First-principles data

[mBEEF] SSe6TeW4 in P1, No. 1: density of states within about 0.4 eV of the Fermi level = 0.213 states/eV per atom
[r2SCAN] tin titanium oxide (Sn2TiO4) in P42/mbc, No. 135, +4.5% biaxial strain in the (001) plane: lattice constant a = 8.925 Å, lattice constant c = 5.852 Å, density = 4.977 g/cm³, mean distance to the nearest neighbour = 2.028 Å, shortest distance from O to its first shell of neighbours = 1.979 Å, longest distance from O to its first shell of neighbours = 2.288 Å [lab value: unstrained Sn2TiO4 (P42/mbc): a = 8.492, c = 5.923 Å (X-ray diffraction)]
[PET-OMat-S (machine-learned potential)] Hf-Pd-In compound HfPd2In in P4/mmm, No. 123, +1.5% uniaxial strain along [100] (remark: without LO-TO splitting): top optical phonon = 150 cm⁻¹
[r2SCAN] GeSi3Sn4 in Amm2, No. 38: lattice constant a = 4.272 Å, lattice constant b = 8.495 Å, lattice constant c = 12.11 Å, density = 4.776 g/cm³, mean distance to the nearest neighbour = 2.529 Å
[r2SCAN] Bi4CaCs4Mg2Sr in C2, No. 5: energy relative to the I-42m order = 0.080 meV/atom
[vdW-DF2] La-Ir-Zn compound LaIr2Zn2 in I4/mmm, No. 139 (remark: without LO-TO splitting): top optical phonon = 174 cm⁻¹
[r2SCAN+D3(BJ)] copper gallium telluride (CuGaTe2) in Pm, No. 6, -0.8% biaxial strain in the (001) plane: volume = 25.8 Å³ per atom
[r2SCAN] Y-Co compound YCo in Cmcm, No. 63, -2% uniaxial strain along [100]: density of states within about 0.2 eV of the Fermi level = 0.920 states/eV per atom, mean Fermi velocity = 1.858 10⁵ m/s, energy relative to the unstrained cell = 1.138 meV/atom, uniaxial stress, positive in tension = -1.134 GPa
[PBEsol] Co-Fe compound CoFe in P-3m1, No. 164: transverse speed of sound in a polycrystal = 3.554 km/s, elastic Debye temperature = 531.7 K
[GW (G₀W₀@r2SCAN)] yttrium tantalum oxide (Y3TaO7) in Cmcm, No. 63, +6.75% shear strain between [001] and [100]: theoretical band gap = 5.31 eV
[r2SCAN] La-Y-Co-Ga compound LaY2Co4Ga2 in C2/m, No. 12: theoretical band gap = 0.00 eV
[PBEsol] rubidium zinc tin telluride (Rb2ZnSnTe4) in I-42m, No. 121, -0.5% uniaxial strain along [001]: mean electron mass = 0.29 electron masses